Compound	Symmetry	Case	Theory	Remark	Result	lab value
Ta2O5	I4/mmm	at 5 GPa	PET-OMAD-S+D3(BJ) (machine-learned potential)	-	volume per atom 18.1 Å3/atom	Ta2O5 (Pmmm) at ambient pressure: volume 12.73 Å³/atom (diffraction)
rhombohedral PbSnSi6	R3m	-	GGA-PBEsol	-	C44 35.72 GPa; isotropic Poisson ratio (VRH) 0.266; longitudinal sound velocity vl (polycrystalline) 5.346 km s⁻¹; transverse acoustic velocity vT in polycrystalline form 3.018 km s⁻¹; elastic Debye temperature θD 348.4 K	-
tetragonal MnTiCa2O6	P4/mmm	-	r2SCAN meta-GGA	not the ground state; doubtful: so small a gap may close between the k-points	calculated Eg 0.06 eV	-
rhombohedral InBi3S3Se3	R3m	-1% biaxial strain in the (001) plane	PBE0	-	calculated Eg 1.65 eV	-
trigonal Hf2ZrC2Si	P3m1	-1.2% biaxial strain in the (0001) plane	GGA-PBE	-	N(E) within ~0.2 eV of EF 0.262 states/eV per atom	-
orthorhombic HfPbO3	Amm2	-	GGA-PBEsol	-	volume per atom 14.2 Å3/atom	HfPbO3 (Pbam): volume 14.12 Å³/atom (diffraction)
Na2NiF6	Fm-3m	-	GGA-PBE	-	unit cell dimension a 7.688 angstrom; ρ 3.196 g cm⁻³; mean nearest-neighbour (NN) spacing 2.005 angstrom	-
AuCu3-type YTl3	Pm-3m	-	r2SCAN meta-GGA	-	mean carrier speed at the Fermi energy 7.101 10⁵ m/s; polycrystalline shear modulus in the Voigt-Reuss-Hill approximation 18.30 GPa; polycrystalline Young's modulus (Hill) 49.48 GPa; C11 75.14 GPa; C12 46.06 GPa; C44 21.34 GPa	-
tetragonal SnHf2SiO8	I-4m2	-	SevenNet-0 (machine-learned potential)	-	min. optical phonon freq. at Γ (imag. as negative) 33.49 cm⁻¹	-
tetragonal NbTaSe5	I4mm	-	PET-OMat-S (machine-learned potential)	-	volume per atom 40.6 Å3/atom	-
orthorhombic Ti2Mn2FeO8	Cmce	-	PBE+U	-	formation energy -2.58 eV atom⁻¹	-
cubic Re2MoTi	Fm-3m	-3% biaxial strain in the (110) plane	PET-OMat-S (machine-learned potential)	-	min. optical phonon freq. at Γ (imag. as negative) 168.9 cm⁻¹	-